- tetragonal PdMnP (space group No. 129): r2SCAN+rVV10 highest magnetic moment on any atom 2.15 μB, saturation magnetization 0.59 T, spin polarization ratio at the Fermi energy (absolute value) 38 %, E(lowest non-FM order) − E(FM) 9 meV per magnetic atom
- tetragonal UNa4O5 (space group No. 87): r²SCAN density 5.24 g/cm³, energy above the convex hull of competing phases -64 meV per atom, E_coh per atom 4.93 eV/atom
- monoclinic ZnNH (space group No. 9): derived from G0W0 with the Wannier-Mott model (from r2SCAN) computed absolute offset of the optical energy gap from 3.1 eV 0.69 eV
- trigonal Zn2YLiSi2 (space group No. 164): r²SCAN magnetic moment per atom 0.00 μB per atom
- monoclinic Fe2TeO6 (space group No. 4): r2SCAN+U+rVV10 V/N 10.7 Å³/atom [observed: Fe2TeO6 (P42/mnm): volume 10.71 Å³/atom (diffraction)]
- Sc2ZrSi2 (space group Pmc21), no spin: r²SCAN formation energy from the elements -0.81 eV/atom
- TaReGe (space group Ima2): r²SCAN density 15.62 g/cm³, energy above the convex hull of competing phases 116 meV per atom, E_coh per atom 6.68 eV/atom, electronic density of states at the Fermi level N(E_F) 0.32 per eV per atom
- monoclinic Cs2PoF6 (space group No. 12): HSE06 computed direct band gap 6.56 eV, density 4.72 g/cm³, energy above the convex hull of competing phases -26 meV per atom
- orthorhombic ThSrBr6 (space group No. 51): HSE06 computed electronic band gap 3.81 eV
- LaNiAl2H (space group Cmcm), no spin: r²SCAN V/N 15.9 Å³/atom
- tetragonal FeMn3H (space group No. 123): r²SCAN density 6.55 g/cm³, E_coh per atom 3.31 eV/atom, electronic density of states at the Fermi level N(E_F) 0.512 per eV per atom
- Li4Fe5(PO4)6 (space group P-1), element: Li: r2SCAN+U energy above hull after full Li removal 118 meV per atom
- monoclinic VAg2O4 (space group No. 12): r²SCAN formation energy from the elements -1.35 eV/atom
- monoclinic PdCa2Ge2O7 (space group No. 15): the learned potential PET-MAD, at its own relaxed structure and not DFT's volume after relaxation with a machine learning potential 12.91 Å³/atom, ML-potential energy of formation for structures optimised with the same potential -2.168 eV/atom, formation energy with respect to competing phases, with relaxations and energies from the same ML interatomic potential 54 meV per atom
- triclinic MnCo3F12 (space group No. 2): HSE06 density 3.71 g/cm³
- orthorhombic AuCuRb4Cl8 (space group No. 65): r2SCAN+D3 density 3.66 g/cm³, energy above the convex hull of competing phases 28 meV per atom
- orthorhombic Fe3Ag2O2F7 (space group No. 46): r2SCAN+U computed direct band gap 1.97 eV
- orthorhombic KAs2Te (space group No. 62): r2SCAN+rVV10 magnetic moment per atom 0.00 μB per atom
- tetragonal Tl3KCl4 (space group No. 123): DD-RSH-CAM with spin-orbit coupling computed electronic band gap 3.65 eV
- monoclinic AgSi2AsS6 (space group No. 15): r²SCAN magnetic moment per atom 0.00 μB per atom
- monoclinic BeB2C2 (space group No. 9): a fit to the RPA's screening (on r2SCAN's bands) inverse screening length μ 1.42 Å⁻¹
- tetragonal Co2PrGe2 (space group No. 139), spin-restricted: GGA-PBE bulk elastic modulus 117 GPa
- orthorhombic ZrSeS2 (space group No. 62): r²SCAN magnetic moment per atom 0.00 μB per atom
- tetragonal PbAgF4 (space group No. 140): r²SCAN formation energy from the elements -1.96 eV/atom